r²SCAN+D3(BJ) predicts that Al2S3 (C2/m) (remark: without LO-TO splitting) has a top optical phonon of 549 cm⁻¹.

CAM-B3LYP predicts that Sr₂Al₃Ga₅S₁₄ (strontium aluminum gallium sulfide) (P1) (remark: doubtful: it includes the strain energy of another functional's geometry) has an energy of mixing from SrGa4S7 and SrAl4S7 in the C2/c structure of 0.335 meV/atom.

r²SCAN predicts that MgY₂B₆ (magnesium yttrium boride) (P6/mmm) has a volume of 11.4 Å³ per atom.

r²SCAN predicts that Hf2GaAs3 (P-4m2) has an energy of formation of -0.81 eV per atom.

GGA-PBEsol predicts that Be₂MgHgSe₄ (beryllium magnesium mercury selenide) (I4̄) has an elastic Debye temperature of 271.9 K.

rVV10 gives CuAu-ordered CuGaS₂ (remark: without LO-TO splitting) a top optical phonon of 319 cm⁻¹. Experimentally, CuGaS2 (chalcopyrite, I-42d) has a highest zone-centre phonon of 372 cm⁻¹ (Raman spectroscopy).

PET-OMAD-S (machine-learned potential) gives ZrTiN₂ (zirconium titanium nitride) (P6̄m2) a bulk modulus of 233 GPa.

GGA-PBEsol predicts that WHfVO₆ (tungsten hafnium vanadium oxide) (P2) has an energy of formation of -2.26 eV per atom.

GGA-PBEsol gives Ba2BeN2 (I4/mmm) (-0.75% uniaxial strain along [100]) a lowest optical phonon at the zone centre (negative if imaginary) of 65.55 cm⁻¹.

HSE predicts that Cd₅SeTe₄ (R3m) has a calculated smallest direct gap of 1.234 eV. Experimentally, Cd5SeTe4 (alloy, F-43m) has a band gap of 1.43 eV (photoluminescence).

r²SCANh predicts that Ag₄S₃O₃ (P1) (remark: doubtful) has a calculated smallest direct gap of 0.859 eV.

HSE gives LaPd₅P (lanthanum palladium phosphide) (P4/mmm) a bulk modulus of 135 GPa.